DFT results

## InTi3H (space group #221)
r2SCAN results
largest local moment: 0.45 μ_B
saturation magnetisation μ_0M_s: 0.00 T
absolute spin polarisation at the Fermi level: 0.00 %
energy of the lowest non-ferromagnetic order relative to the ferromagnetic state: -6 meV per magnetic atom

## V3Ti3Mn2Li4O16 (space group #1)
r2SCAN+U results
largest local moment: 4.14 μ_B
saturation magnetisation μ_0M_s: 0.00 T
energy of the lowest non-ferromagnetic order relative to the ferromagnetic state: -2 meV per magnetic atom

## IrSb6O12 (space group #148)
r2SCAN results
largest local moment: 1.02 μ_B
saturation magnetisation μ_0M_s: 0.00 T
energy of the lowest non-ferromagnetic order relative to the ferromagnetic state: -61 meV per magnetic atom

## CoCu2SiO5 (space group #4)
r2SCAN+U results
largest local moment: 2.60 μ_B
saturation magnetisation μ_0M_s: 0.00 T
energy of the lowest non-ferromagnetic order relative to the ferromagnetic state: -23 meV per magnetic atom

## Sc6SeS3 (space group #11)
r2SCAN results
remark: the magnetic order is undecided
largest local moment: 0.14 μ_B
saturation magnetisation μ_0M_s: 0.04 T
absolute spin polarisation at the Fermi level: 15 %

## IrSnO4 (space group #65)
r2SCAN results
largest local moment: 0.42 μ_B
saturation magnetisation μ_0M_s: 0.00 T
absolute spin polarisation at the Fermi level: 0.00 %
energy of the lowest non-ferromagnetic order relative to the ferromagnetic state: -6 meV per magnetic atom

## LuFe2 (space group P63/mmc)
r2SCAN results
largest local moment: 2.55 μ_B
saturation magnetisation μ_0M_s: 0.94 T
absolute spin polarisation at the Fermi level: 63 %
energy of the lowest non-ferromagnetic order relative to the ferromagnetic state: 28 meV per magnetic atom
measured: LuFe2 (C15, Fd-3m): saturation moment per atom = 0.99 μB; LuFe2 (Fd-3m): ordered moment = 1.69 μB (polycrystal, for Fe, 4.2 K, 57Fe spin-echo NMR)

## Mo2TaO6 (space group #136)
r2SCAN+rVV10 results
largest local moment: 0.98 μ_B
saturation magnetisation μ_0M_s: 0.00 T
energy of the lowest non-ferromagnetic order relative to the ferromagnetic state: -82 meV per magnetic atom

## Gd2NaTe3 (space group #71)
r2SCAN results
largest local moment: 7.13 μ_B
saturation magnetisation μ_0M_s: 0.00 T
absolute spin polarisation at the Fermi level: 0.00 %
energy of the lowest non-ferromagnetic order relative to the ferromagnetic state: -14 meV per magnetic atom

## FeCo4Ni7 (space group P4/mmm)
r2SCAN results
largest local moment: 3.13 μ_B
saturation magnetisation μ_0M_s: 1.41 T
absolute spin polarisation at the Fermi level: 61 %
energy of the lowest non-ferromagnetic order relative to the ferromagnetic state: 40 meV per magnetic atom

## CuPt6U (space group #123)
r2SCAN results
largest local moment: 1.09 μ_B
saturation magnetisation μ_0M_s: 0.00 T
absolute spin polarisation at the Fermi level: 0.00 %
energy of the lowest non-ferromagnetic order relative to the ferromagnetic state: -7 meV per magnetic atom

## TiCrN2 (space group #166)
r2SCAN results
largest local moment: 2.23 μ_B
saturation magnetisation μ_0M_s: 0.65 T
absolute spin polarisation at the Fermi level: 81 %
energy of the lowest non-ferromagnetic order relative to the ferromagnetic state: 132 meV per magnetic atom

## NiAg2O2 (space group #12)
r2SCAN results
largest local moment: 0.72 μ_B
saturation magnetisation μ_0M_s: 0.14 T
absolute spin polarisation at the Fermi level: 80 %
energy of the lowest non-ferromagnetic order relative to the ferromagnetic state: 5 meV per magnetic atom

## ErCrTeO6 (space group P-31c)
r2SCAN+U results
remark: 4f moments left out
largest local moment: 2.43 μ_B
saturation magnetisation μ_0M_s: 0.00 T
energy of the lowest non-ferromagnetic order relative to the ferromagnetic state: -6 meV per magnetic atom

## monoclinic FeUGe (space group #11)
r2SCAN results
remark: the magnetic order is undecided
largest local moment: 2.29 μ_B
saturation magnetisation μ_0M_s: 0.00 T
absolute spin polarisation at the Fermi level: 0.00 %

## W2CuYbO8 (space group #13)
HSE06 results
largest local moment: 0.98 μ_B
saturation magnetisation μ_0M_s: 0.00 T
energy of the lowest non-ferromagnetic order relative to the ferromagnetic state: -3 meV per magnetic atom

## TaCo3Ga2 (space group P-3m1)
r2SCAN+rVV10 results
largest local moment: 0.90 μ_B
saturation magnetisation μ_0M_s: 0.32 T
absolute spin polarisation at the Fermi level: 53 %
energy of the lowest non-ferromagnetic order relative to the ferromagnetic state: 51 meV per magnetic atom

## TmMnGe (space group Pnma)
r2SCAN results
remark: 4f moments left out
largest local moment: 3.80 μ_B
saturation magnetisation μ_0M_s: 0.00 T
absolute spin polarisation at the Fermi level: 0.00 %
energy of the lowest non-ferromagnetic order relative to the ferromagnetic state: -78 meV per magnetic atom

## ZnGdGe (space group #194)
r2SCAN results
largest local moment: 7.12 μ_B
saturation magnetisation μ_0M_s: 0.00 T
absolute spin polarisation at the Fermi level: 0.00 %
energy of the lowest non-ferromagnetic order relative to the ferromagnetic state: -8 meV per magnetic atom

## eta-Cu2Ti4O
r2SCAN results
remark: the magnetic order is undecided
largest local moment: 0.38 μ_B
saturation magnetisation μ_0M_s: 0.28 T
absolute spin polarisation at the Fermi level: 23 %
energy of the lowest non-ferromagnetic order relative to the ferromagnetic state: 4 meV per magnetic atom

## Tc3Ni34O40 (space group #139)
r2SCAN+U results
largest local moment: 1.74 μ_B
saturation magnetisation μ_0M_s: 0.14 T
energy of the lowest non-ferromagnetic order relative to the ferromagnetic state: -93 meV per magnetic atom

## PtFeO4 (space group #109)
r2SCAN+U results
largest local moment: 3.91 μ_B
saturation magnetisation μ_0M_s: 0.18 T
absolute spin polarisation at the Fermi level: 84 %
energy of the lowest non-ferromagnetic order relative to the ferromagnetic state: -55 meV per magnetic atom

## ilmenite-type MnZnO3
r2SCAN+U results
largest local moment: 2.65 μ_B
saturation magnetisation μ_0M_s: 0.72 T
energy of the lowest non-ferromagnetic order relative to the ferromagnetic state: 5 meV per magnetic atom

## Ruddlesden-Popper bilayer calcium ruthenate
r2SCAN results
remark: the magnetic order is undecided
largest local moment: 1.13 μ_B
saturation magnetisation μ_0M_s: 0.32 T
absolute spin polarisation at the Fermi level: 100 %
energy of the lowest non-ferromagnetic order relative to the ferromagnetic state: 0.0 meV per magnetic atom
measured: ordered moment = 1.95 μB (orthorhombic bilayer Ruddlesden-Popper, single crystal, for Ru, vibrating sample magnetometry)